First-principles data

ordered InSbSe<sub>1.5</sub>Te<sub>1.5</sub> (P1) | rVV10 | mean atomic volume: 30 Å^3/atom
Gd3CuO6 (P-1) | r²SCAN | mean atomic volume: 13 Å^3/atom
ScSbSe3 (P21/m) | PET-OMAD-S+D3(BJ) (machine-learned potential) | mean atomic volume: 24 Å^3/atom
alpha-Sr<sub>2</sub>VO<sub>4</sub> | r²SCAN | mean atomic volume: 13 Å^3/atom; vs experiment: volume = 13.22 Å³/atom (diffraction)
H4MnO2Cl2 (C2/m) | rev-vdW-DF2 (remark: not the ground state) | mean atomic volume: 13 Å^3/atom; vs experiment: volume = 13.22 Å³/atom (diffraction)
Nb<sub>3</sub>B<sub>4</sub> (Immm) | HSE06 | mean atomic volume: 10 Å^3/atom; vs experiment: volume = 10.97 Å³/atom (diffraction)
U<sub>2</sub>Co<sub>3</sub>Si (P6<sub>3</sub>/mmc) | PET-OMat-S (machine-learned potential) | mean atomic volume: 14 Å^3/atom
In<sub>2</sub>AlGa<sub>3</sub>N<sub>6</sub> (Pm) | HSE06 | mean atomic volume: 12 Å^3/atom
Y<sub>3</sub>LuNi<sub>16</sub>Cd<sub>4</sub> (P-43m) | BEEF-vdW | mean atomic volume: 15 Å^3/atom
ScAl3N4 (P-43m) | HSE06 | mean atomic volume: 11 Å^3/atom
K4Zn2PbSn (Amm2) | r²SCAN | mean atomic volume: 36 Å^3/atom
HfGaTl<sub>2</sub> (Fmmm) | BEEF-vdW | mean atomic volume: 23 Å^3/atom
ordered Ba<sub>2.5</sub>Sr<sub>0.5</sub>Lu<sub>2</sub>O<sub>5</sub>Te (I4mm) | MACE-MPA-0 (machine-learned potential) | mean atomic volume: 21 Å^3/atom
Sc4Pt2CuZn (C2/m) | PET-OMAD-S (machine-learned potential) | mean atomic volume: 17 Å^3/atom
ZnSe (C222) | PBEsol | mean atomic volume: 20 Å^3/atom; vs experiment: ZnSe (F-43m): volume = 22.55 Å³/atom (diffraction)
Zr2O2TeS (Cm) | rev-vdW-DF2 | mean atomic volume: 18 Å^3/atom